Computed values

Crystal & Space group & System & Theory & Remark & Largest spin moment on one atom [μB] & observed \\
\hline
bismuth iron oxide (BiFeO$_{3}$) & R3c & - & HSEsol & not the ground state & 3.998 & ordered moment 3.75 μB (R3c, for Fe) \\
nickel hexathiohypodiphosphate (NiPS$_{3}$) & C2/m & - & rVV10 & - & 1.149 & ordered moment 1.05 μB (for Ni, by neutron diffraction) \\
Hf5V4Fe11 & I4/m & - & PBE & - & 2.740 & - \\
CdCl2-type nickelous chloride & - & 3 GPa & rev-vdW-DF2 & - & 1.409 & NiCl2 (R-3m) at ambient pressure: ordered moment 2.11 μB (for Ni) \\